Calculated properties

formula; space group; system; functional; remark; result; measured
C2H4N2O2; P21/c; 6 GPa; LDA; -; calculated smallest direct gap 3.364 eV; -
MnTiF6; P-1; biaxial ε_∥ = -1%, (010) plane; BLYP; -; magnetic moment 0.00 μB per atom; -
FeB2; Pmmn; -; HSE; -; density of states within about 0.2 eV of the Fermi level 0.082 states/eV per atom; -
ordered CuS0.5Te0.5; R3m; -; GGA-PBEsol; -; density of states within about 0.4 eV of the Fermi level 0.696 states/eV per atom; -
RuPd4NiSi3; Amm2; -; GGA-PBEsol; -; lowest optical phonon at the zone centre (negative if imaginary) 65.20 cm⁻¹; -
Sr2CoO2Cl2; I4/mmm; -; r2SCAN+rVV10; -; magnetic moment 0.40 μB per atom; -
Cu3Au-type MnPt3; -; -; r²SCAN; -; formation energy -0.52 eV per atom; -
ordered TiP0.5Sb0.5; P63/mmc; +1% strain applied along the [11-20] axis; LAK; -; "density of states within about 0.2 eV of the Fermi level 0.364 states/eV per atom; energy relative to the unstrained cell 0.930 meV/atom; uniaxial stress, positive in tension 1.500 GPa"; -
ordered Cd0.5Zn0.5O; P3m1; -0.5% strain applied along the [1-100] axis; HSE; -; calculated smallest direct gap 1.281 eV; -
Fe2Si; P-3m1; -1.6% strain applied along the [0001] axis; GGA-PBEsol; -; magnetic moment 0.66 μB per atom; -
C22H14N2O2S; C2/c; +0.8% biaxial strain in the (100) plane; rVV10; -; "energy relative to the unstrained cell 0.119 meV/atom; mean in-plane stress, positive in tension 0.153 GPa"; -
Al4Ru2CoCu; Amm2; -; GGA-PBEsol; -; formation energy -0.58 eV per atom; -
Cr2TeO6; P42/mnm; ferromagnetic order; PBEsol+U; -; largest spin moment on one atom 2.603 μB; Cr2TeO6 (P42/mnm): ordered moment 2.45 μB (for Cr, at 4.2 K, by neutron diffraction)
LaGe; Cmcm; -; r²SCAN; -; "density of states within about 0.2 eV of the Fermi level 0.804 states/eV per atom; mean Fermi velocity 3.185 10⁵ m/s; shear modulus (Hill average) 40.07 GPa; Young's modulus (Hill average) 100.1 GPa; Poisson's ratio (Hill average) 0.249; longitudinal speed of sound in a polycrystal 4.305 km/s"; -
Ge2Sb2Se5; Cm; uniaxial strain ∥ [100]: +1.5%, transverse dimensions constant; GW (G0W0 from HSE06); doubtful; calculated band gap 0.29 eV; -
cubic BaFeO3; Pm-3m; -2.4% strain applied along the [111] axis; SCAN; -; "density of states within about 0.2 eV of the Fermi level 0.141 states/eV per atom; spin polarisation near the Fermi level 53.07 %; largest spin moment on one atom 3.431 μB"; -
Pt2NiPdS8; P-1; -; SG4; -; density of states within about 0.4 eV of the Fermi level 0.292 states/eV per atom; -
MnB4; Immm; shear strain of +4.5% between the [001] and [100] directions; v2-sregTM; -; magnetic moment 0.12 μB per atom; -
Ti2Nb2C3; R-3m; -; PET-OMat-S (machine-learned potential); without LO-TO splitting; highest zone-center phonon 644 cm⁻¹; -
La2Ni3MnPb4; P-4m2; -; PBEsol+DMFT; not the ground state; "largest lasting moment of a d shell in the paramagnet 3.638 μB; largest instantaneous moment of a d shell 3.754 μB"; -
Co3N; P6322; -; GGA-PBEsol; -; "lattice constant a 4.465 Å; lattice constant c 4.273 Å; density 8.587 g/cm³; mean distance to the nearest neighbour 1.847 Å; shortest distance from N to its first shell of neighbours 1.847 Å; longest distance from N to its first shell of neighbours 1.847 Å"; Co3N (hexagonal close-packed): density 7.92 g/cm³
VPd5Si; P4/mmm; -; LDA+SOC; -; magnetic moment 0.19 μB per atom; -
Ti2GaC; R3m; +2% strain applied along the [1-100] axis; GGA-PBEsol; -; "density of states within about 0.2 eV of the Fermi level 0.327 states/eV per atom; mean Fermi velocity 4.387 10⁵ m/s; energy relative to the unstrained cell 4.777 meV/atom; uniaxial stress, positive in tension 5.604 GPa"; -
ordered Hf0.25Zr0.75Sb0.5P0.5; P3m1; biaxial ε_∥ = -0.5%, (10-10) plane; vdW-DF; -; density of states within about 0.2 eV of the Fermi level 0.257 states/eV per atom; -